We ran HSE06 on α-Cs3Sb2Cl9 [P-3m1] and found that its theoretical band gap is 2.90 eV. Experiment gives it an optical gap of 2.86 eV (295 K, UV-vis absorption).

When CaBeH4 [No. 88] is calculated with PBE0, the theoretical band gap is 4.74 eV.

We ran r2SCAN+rVV10 on V2MoO8 [No. 1] (without spin polarization) and found that its theoretical band gap is 0.97 eV.

When HfNF [No. 129] is calculated with HSE06, the theoretical band gap is 0.20 eV.

When β-SbO2 is calculated with HSE06, the theoretical band gap is 3.59 eV. As measured, SbO2 (Pna21) has a band gap of 3.26 eV (powder, UV-vis absorption at room temperature).

When ZnGaAlTe4 [No. 82] is calculated with HSE06, the theoretical band gap is 1.60 eV.

When Ruddlesden-Popper Ba2ZrO4 is calculated with HSE06, the theoretical band gap is 4.61 eV.

When Rb3FeCl5 [No. 63] is calculated with r2SCAN+U+rVV10, the theoretical band gap is 3.25 eV.

When KMnNO4 [No. 148] is calculated with r2SCAN+U, the theoretical band gap is 3.91 eV.

When SrLu2O4 [P2/m] is calculated with r²SCAN, the theoretical band gap is 3.26 eV.

We ran HSE06 on AgAsTeO6 [R3] and found that its theoretical band gap is 2.48 eV.

When Cs2VAsO5 [Pma2] is calculated with GW (G₀W₀@HSE06), the theoretical band gap is 4.49 eV.